Calculated properties

According to r2SCAN, LiTaPt2 (No. 139) has an average volume per atom of 14.8 Å³/atom.
At the r2SCAN level, YSnSbO6 (No. 150) shows an average volume per atom of 12.5 Å³/atom.
At the r2SCAN level, NiCr2Se2S2 (No. 12) shows an average volume per atom of 17.6 Å³/atom.
According to r2SCAN+rVV10, VO2(ClO2) (No. 9) has an average volume per atom of 13.3 Å³/atom.
At the r2SCAN level, CaMn2As2 (No. 164) shows an average volume per atom of 21.6 Å³/atom.
According to PBE, Sc6ReSb2 (No. 189) has an average volume per atom of 22.7 Å³/atom.
According to r2SCAN, LuPdCd (P-62m) has an average volume per atom of 20.6 Å³/atom.
At the r2SCAN level, Ti2WB4 (No. 44) shows an average volume per atom of 9.5 Å³/atom.
At the r2SCAN+rVV10 level, HCl (No. 36) shows an average volume per atom of 18.0 Å³/atom. In the lab, HCl (Cmc21) shows a volume of 19.77 Å³/atom (diffraction).
According to r2SCAN, RaBaS2 (No. 166) has an average volume per atom of 34.7 Å³/atom.
According to r2SCAN, BiAlO3 (No. 99) has an average volume per atom of 11.8 Å³/atom.
At the r2SCAN level, KSnF3 (No. 44) shows an average volume per atom of 18.9 Å³/atom. When KSnF3 (P-1) is measured, the volume is 19.00 Å³/atom (293 K, diffraction).
According to r2SCAN, LaScGeH (No. 139) has an average volume per atom of 19.9 Å³/atom.
At the r2SCAN level, LaB3O6 (C2/c) shows an average volume per atom of 10.6 Å³/atom. Measurements on it find a volume of 10.60 Å³/atom (diffraction).
According to r2SCAN, HfRh2Be (No. 225) has an average volume per atom of 14.2 Å³/atom.
At the r2SCAN+rVV10 level, Cs2SrH2F2 (No. 139) shows an average volume per atom of 24.7 Å³/atom.